Within r²SCAN, Pb3S2Te (P6_3mc) is found to have a density of 6.010 g/cm³, a mean distance to the nearest neighbour of 2.858 Å, a lattice constant a of 5.050 Å, a lattice constant c of 20.35 Å and a mean distance from the Pb site to its 4 nearest neighbours of 2.957 Å.
ordered Ga0.2Al0.8P0.8As0.2 (I-4) was studied in r²SCAN (remark: doubtful), where its mean electron mass equals 0.33 electron masses.
HfGeO4 (P2_1/c) was studied in r²SCAN, where its energy of formation equals -2.81 eV per atom.
Within GGA-PBEsol, CrIr2 (C2/m) is found to have a bulk modulus of 356 GPa.
Within HISS, WAs (Cmcm) is found to have a calculated band gap of 0.00 eV.
Within MACE-MPA-0+D3(BJ) (machine-learned potential), SnO (Pmn2_1) (under +1.8% shear between [001] and [010]) is found to have an energy relative to the unstrained cell of 0.193 meV/atom and a shear stress of 0.181 GPa.
Ag3PTe2S2 (Pc) was studied in GGA-PBEsol, where its lattice constant a equals 6.667 Å, its lattice constant b equals 7.070 Å, its lattice constant c equals 10.69 Å, its density equals 5.569 g/cm³, its mean distance to the nearest neighbour equals 2.328 Å and its β of the conventional cell equals 127.1 °.
Hf4N (Cmce) (at 10 GPa) was studied in MS-PBEl, where its density of states within about 0.2 eV of the Fermi level equals 0.586 states/eV per atom.
Sc3Al3WO12 (R3) was studied in GGA-PBEsol, where its hole mass (harmonic mean over directions) equals 5.891 m_e.
TiNi2Pt (P4/mmm) was studied in HSE, where its mean Fermi velocity equals 4.277 10⁵ m/s.
YAu2Zn5 (Immm) (+1.5% isotropic strain within the (001) plane) was studied in r²SCAN, where its calculated band gap equals 0.00 eV.
Within PET-OMat-S (machine-learned potential), La2PO2 (I4/mmm) is found to have a shear modulus (Hill average) of 22.76 GPa, a Young's modulus (Hill average) of 61.08 GPa, an elastic constant C11 of 104.2 GPa, an elastic constant C12 of 75.74 GPa, an elastic constant C13 of 32.86 GPa and an elastic constant C33 of 97.95 GPa.
Within PET-MAD-S 1.6 (machine-learned potential), SrAgZn (P-62m) is found to have an elastic constant C44 of 25.48 GPa, a Poisson's ratio (Hill average) of 0.330, a longitudinal speed of sound in a polycrystal of 3.162 km/s, a transverse speed of sound in a polycrystal of 1.592 km/s and an elastic Debye temperature of 182.8 K.
Na2AgAuTe2 (P-6m2) was studied in PET-OMat-S (machine-learned potential), where its energy of formation equals -0.54 eV per atom.
Within GGA-PBEsol, Tl2TeCl4Br2 (I4/mmm) (remark: without LO-TO splitting) is found to have a top optical phonon of 283 cm⁻¹.
Within PET-OMat-S (machine-learned potential), Ca2LiGa3Al4 (P-4m2) (remark: without LO-TO splitting) is found to have a top optical phonon of 401 cm⁻¹.
Within GGA-PBEsol, Fe2Pd3Ni3 (Pm) (-0.75% isotropic strain within the (001) plane) is found to have a longest distance from Fe to its first shell of neighbours of 2.626 Å and a strain normal to the (001) plane of 0.551 %.
Within N12-SX, CuV2O6 (P-1) is found to have a largest spin moment on one atom of 0.749 μB. Experiment gives it an ordered moment of 0.72 μB (triclinic, for Cu, 0 K, powder neutron diffraction with NMR extrapolation).
Within LDA (VWN), FeIr3 (P6_3/mmc) (remark: not the ground state) is found to have a density of states within about 0.2 eV of the Fermi level of 1.398 states/eV per atom, a spin polarisation near the Fermi level of 33.53 % and a largest spin moment on one atom of 2.041 μB.
Within GGA-PBEsol, 2H-LiTaSe2 is found to have a static permittivity of 15.7.
GeBi2S2Te2 (Pmm2) (at 1 GPa) was studied in HSE (remark: doubtful: the gap is so narrow that the bands may be crossed or inverted), where its calculated band gap equals 0.09 eV.
Within SevenNet-0 (machine-learned potential), SrAuSn2 (Cmcm) (+1% uniaxial strain along [100]) is found to have an energy relative to the unstrained cell of 0.133 meV/atom and a uniaxial stress, positive in tension of 0.146 GPa.
Ag5Li3 (P4/mmm) was studied in r2SCAN+D3(BJ), where its density of states within about 0.2 eV of the Fermi level equals 0.319 states/eV per atom.
Within RPA@r2SCAN, CaSiSe3 (Pm-3m) is found to have an energy of formation of -0.63 eV per atom.